DFT results

When gamma′-Ni3Al (Pm-3m) is calculated with BEEF-vdW, the elastic stiffness c33 is 234 GPa, the elastic stiffness c44 is 126 GPa and the elastic stiffness c66 is 126 GPa. When it is measured, the C44 is 125.8 GPa (cubic L12, single crystal).

We ran GGA-PBEsol on Bi$_2$PbS$_4$ (Pnma, #62) and found that its elastic stiffness c33 is 87.8 GPa, its elastic stiffness c44 is 38.6 GPa and its elastic stiffness c66 is 26.3 GPa.

We ran rev-vdW-DF2 on pseudobrookite magnesium dititanate and found that its elastic stiffness c33 is 250 GPa, its elastic stiffness c44 is 76.8 GPa and its elastic stiffness c66 is 51.4 GPa.

When spinel zinc ferrite is calculated with BLYP, the elastic stiffness c33 is 195 GPa, the elastic stiffness c44 is 76.5 GPa and the elastic stiffness c66 is 76.5 GPa. Measurements on ZnFe2O4 (Fd-3m) find a C44 of 75.9 GPa (single crystal, 0 K, ultrasound velocity).

When calcite calcium carbonate is calculated with vdW-DF-cx, the elastic stiffness c33 is 84.0 GPa, the elastic stiffness c44 is 34.5 GPa and the elastic stiffness c66 is 46.1 GPa. Measurements on it find a C33 of 79.6 GPa (calcite, single crystal), a C44 of 34.1 GPa (Brillouin spectroscopy) and a C66 of 46 GPa (Brillouin scattering).

We ran HSE06 hybrid DFT on Sr(NO3)2 (Pa-3) and found that its elastic stiffness c33 is 40.7 GPa, its elastic stiffness c44 is 14.8 GPa and its elastic stiffness c66 is 14.8 GPa. Experimentally, Sr(NO3)2 (Pa-3) has a C44 of 15.9 GPa (cubic, single crystal, 293 K).

We ran r²SCAN+D3 on nantokite (copper(I) chloride) and found that its elastic stiffness c33 is 66.9 GPa, its elastic stiffness c44 is 12.0 GPa and its elastic stiffness c66 is 12.0 GPa. As measured, it has a C44 of 15.7 GPa (cubic ZnS structure).

We ran B3LYP on skutterudite Ru$_4$LaP$_{12}$ and found that its elastic stiffness c33 is 285 GPa, its elastic stiffness c44 is 111 GPa and its elastic stiffness c66 is 111 GPa.

We ran PBE0 on rock-salt lithium bromide and found that its elastic stiffness c33 is 44.6 GPa, its elastic stiffness c44 is 20.5 GPa and its elastic stiffness c66 is 20.5 GPa. When LiBr (Fm-3m) is measured, the C44 is 19.1 GPa (single crystal, 298 K).

When Al$_2$Co$_3$Si$_3$O$_{12}$ garnet is calculated with revTPSS, the elastic stiffness c33 is 304 GPa, the elastic stiffness c44 is 89.1 GPa and the elastic stiffness c66 is 89.1 GPa.

We ran r²SCAN+rVV10 on chalcopyrite AgGaS2 (I-42d) and found that its elastic stiffness c33 is 80.7 GPa, its elastic stiffness c44 is 19.5 GPa and its elastic stiffness c66 is 32.5 GPa. Experimentally, it has a C33 of 75.8 GPa (chalcopyrite, Brillouin scattering), a C44 of 24.1 GPa (tetragonal, single crystal, 298 K) and a C66 of 30.8 GPa (chalcopyrite, Brillouin scattering).

When chromium gallium carbide (P6$_3$/mmc, #194) is calculated with PBE+D3, the elastic stiffness c33 is 349 GPa, the elastic stiffness c44 is 142 GPa and the elastic stiffness c66 is 129 GPa.

When EuPO4 (P21/c) is calculated with PBE0, the elastic stiffness c33 is 182 GPa, the elastic stiffness c44 is 58.8 GPa and the elastic stiffness c66 is 55.3 GPa.

When Ti3SiC2 (P63/mmc) is calculated with BLYP, the elastic stiffness c33 is 314 GPa, the elastic stiffness c44 is 125 GPa and the elastic stiffness c66 is 123 GPa.

We ran PBE0 on lead germanate (P3, #143) and found that its elastic stiffness c33 is 70.2 GPa, its elastic stiffness c44 is 18.7 GPa and its elastic stiffness c66 is 20.4 GPa. Experimentally, it has a C33 of 94.2 GPa (298 K, ultrasonic), a C44 of 22.4 GPa (298 K, ultrasonic pulse superposition) and a C66 of 21.3 GPa (298 K, ultrasonic pulse superposition).

We ran vdW-DF2 on barringerite (diiron phosphide) and found that its elastic stiffness c33 is 250 GPa, its elastic stiffness c44 is 73.2 GPa and its elastic stiffness c66 is 73.6 GPa.

We ran HSE06+D3 on alpha-AgGaO2 (R-3m) and found that its elastic stiffness c33 is 480 GPa, its elastic stiffness c44 is 10.2 GPa and its elastic stiffness c66 is 88.2 GPa.

When bismuth zinc oxyborate (Pba2, #32) is calculated with r2SCAN meta-GGA, the elastic stiffness c33 is 180 GPa, the elastic stiffness c44 is 58.8 GPa and the elastic stiffness c66 is 48.6 GPa.

We ran B3LYP on titanite (calcium titanium silicate) (C2/c, #15) and found that its elastic stiffness c33 is 257 GPa, its elastic stiffness c44 is 60.8 GPa and its elastic stiffness c66 is 77.9 GPa.

We ran BLYP on perovskite OsNaO$_3$ and found that its elastic stiffness c33 is 245 GPa, its elastic stiffness c44 is 65.9 GPa and its elastic stiffness c66 is 68.6 GPa.

When YBCO (Ba2YCu3O7) is calculated with GGA-PBEsol, the elastic stiffness c33 is 174 GPa, the elastic stiffness c44 is 55.5 GPa and the elastic stiffness c66 is 90.4 GPa.

We ran GGA-PBE on cadmium telluride and found that its elastic stiffness c33 is 46.1 GPa, its elastic stiffness c44 is 18.6 GPa and its elastic stiffness c66 is 18.6 GPa. Measurements on CdTe (F-43m) find a C44 of 20.4 GPa (cubic).

When sodium chloride is calculated with revPBE+D3, the elastic stiffness c33 is 62.4 GPa, the elastic stiffness c44 is 11.8 GPa and the elastic stiffness c66 is 11.8 GPa. In experiments on NaCl (Fm-3m), the C44 is 12.6 GPa (rocksalt, single crystal, adiabatic) and the C66 is 12.8 GPa (single crystal).

We ran vdW-DF3-opt2 on thallium (P6$_3$/mmc, #194) and found that its elastic stiffness c33 is 54.1 GPa, its elastic stiffness c44 is 8.0 GPa and its elastic stiffness c66 is 4.1 GPa. Experimentally, it has a C33 of 54.9 GPa (α-Tl, hcp), a C44 of 7.2 GPa (hexagonal, single crystal, 298 K) and a C66 of 2.7 GPa (hexagonal, single crystal, 298 K).